beta-SbO2 [C2/c] / HSE06 / computed band gap 3.5 eV [expt.: SbO2 (Pna21): band gap = 3.26 eV (powder, UV-vis absorption at room temperature)]
AlIn3P4 [P-43m] / HSE06 / computed band gap 2.0 eV [expt.: AlIn3P4 (alloy, P63mc): band gap = 2.05 eV (nanostructure, 300 K, cathodoluminescence)]